DFT results

Task: estimate the r²SCAN+U+rVV10 result for orthorhombic LiO$_4$TiV (space group Imma).
Answer: formation enthalpy -2.84 eV per atom

Task: estimate the r²SCAN+rVV10 result for monoclinic Cd$_7$Hg$_{24}$MnSe$_{32}$ (space group Cm).
Answer: formation enthalpy -0.35 eV per atom

Task: estimate the r2SCAN result for V2InN (space group P63/mmc).
Answer: formation enthalpy -0.73 eV per atom

Task: estimate the r²SCANh result for monoclinic O$_8$SnTi$_3$ (space group P2).
Answer: formation enthalpy -2.97 eV per atom

Q: What does r²SCAN+rVV10 give for cubic perovskite CsHgF3 (space group Pm-3m)?
A: The formation enthalpy is -2.25 eV per atom.

Experimentally, Bi2O2Se (I4/mmm) has a formation enthalpy of -438 kJ/mol, or -0.907 eV per atom (give or take 0.035, at 298 K, from decomposition pressures).
Q: What does vdW-DF-cx give for tetragonal bismuth oxyselenide (Bi$_2$O$_2$Se) (space group I4/mmm)?
A: The formation enthalpy is -1.06 eV per atom.

Task: estimate the r²SCAN+rVV10 result for tetragonal Ag$_3$SnTe$_4$ (space group I-42m).
Answer: formation enthalpy -0.09 eV per atom

In the lab, CaMg(CO3)2 (R-3) shows a formation enthalpy of -2324.5 kJ/mol (dolomite, 298 K).
Q: What does r²SCAN+U give for dolomite calcium magnesium dicarbonate (space group R-3)?
A: The formation enthalpy is -2.42 eV per atom.

Q: What does r²SCANh give for monoclinic Bi$_3$GaO$_6$ (space group Cm) (spin polarisation off)?
A: The formation enthalpy is -1.41 eV per atom.

Task: estimate the HSE06 result for tetragonal AlIn$_2$P$_3$ (space group I-4m2).
Answer: formation enthalpy -0.46 eV per atom

Q: What does r²SCAN+U give for tetragonal Ca$_{15}$Cu$_{16}$MnO$_{32}$ (space group I4/mmm)?
A: The formation enthalpy is -1.99 eV per atom.

Q: What does r2SCAN give for triclinic Cl$_{48}$CrK$_7$Rb$_{16}$Rh$_8$ (space group P1)?
A: The formation enthalpy is -1.69 eV per atom.

Q: What does r²SCAN+U give for triclinic BrCo$_8$F$_3$O$_{16}$P$_4$ (space group P1)?
A: The formation enthalpy is -2.01 eV per atom.

Q: What does HSE06 give for orthorhombic As$_2$Cs$_2$Pt (space group Cmcm)?
A: The formation enthalpy is -0.61 eV per atom.

Q: What does HSE06+D3 give for tetragonal CdIn$_2$P$_4$Sn (space group I-42m)?
A: The formation enthalpy is -0.21 eV per atom.

Task: estimate the r2SCAN result for hexagonal LaNbSi$_3$ (space group P6$_3$/mmc).
Answer: formation enthalpy -0.68 eV per atom